We ran r2SCAN on YBCO (Ba2YCu3O7) and found that its lattice constant b is 3.871 Å and its lattice constant c is 11.637 Å. In experiments on it, a = 3.821, b = 3.885, c = 11.676 Å (diffraction, on the paper's own axes).
We ran PET-OMAD, Reuss's bound at 300 K, on a structure that the potential relaxed and DFT didn't on hexagonal close-packed Ru and found that its bulk modulus is 318 GPa. In the lab, Ru (P63/mmc) shows a bulk modulus of 320.8 GPa (300 K).
We ran r²SCAN+D3 on Ge2 Na2 S6 Zn1 in Cc and found that its calculated band gap is 2.7 eV. As measured, it has a band gap of 3.25 eV.
We ran revPBE on alpha-LiZnPO₄ (remark: of the electrons alone, at long wavelengths) and found that its refractive index is 1.62 and its birefringence is 0.0109.
When mullite-type Bi₂Fe₄O₉ is calculated with optB88-vdW, the lattice constant a is 7.937 Å, the lattice constant b is 8.542 Å and the lattice constant c is 6.027 Å. Experiment gives it a = 7.94, b = 8.44, c = 6.01 Å (diffraction, on the paper's own axes).
We ran HSE06+D3 on CsCl-type LaMg and found that its volume is 29 Å³ per atom. Experimentally, it has a volume of 31.05 Å³/atom (diffraction).
When rock-salt CaO in Fm-3m (on the r2SCAN structure) is calculated with G₀W₀@r²SCAN, the calculated band gap is 6.5 eV. In the lab, CaO (Fm-3m) shows a band gap of 6.9 eV (rocksalt).
We ran revPBE on cubic ZrW₂O₈ in P2₁3 and found that its bulk modulus is 80 GPa. Measurements on ZrW2O8 (P213) find a bulk modulus of 72.5 GPa (cubic).
When YCu in Pm-3m is calculated with revPBE+D3, the formation energy is -0.2 eV per atom. Experiment gives it a formation enthalpy of -39 kJ/mol.
When hauerite (MnS₂) is calculated with PBE, the calculated least direct gap is 0.45 eV.
We ran B3LYP on Tl in P6₃/mmc and found that its bulk modulus is 23 GPa. Experimentally, it has a bulk modulus of 35.9 GPa (298 K, isothermal).
We ran revTPSS on Cu1 Rb1 S3 Zr1 in Cmcm and found that its formation energy is -1.3 eV per atom.
When Heusler Rh₂CuSn in Fm3̄m is calculated with HSEsol, the formation energy is -0.6 eV per atom.
When Li2 O1 in Fm3̄m is calculated with HSEsol, the calculated band gap is 6.6 eV. Experimentally, Li2 O1 (Fm-3m) has an optical gap of 6.6 eV (optical absorption).
We ran BLYP on CsCl-type YMg and found that its bulk modulus is 38 GPa. Measurements on it find a bulk modulus of 42 GPa (Voigt average from measured stiffnesses).
When GaCl3 in C2/m is calculated with HSE06, the calculated least direct gap is 5.83 eV.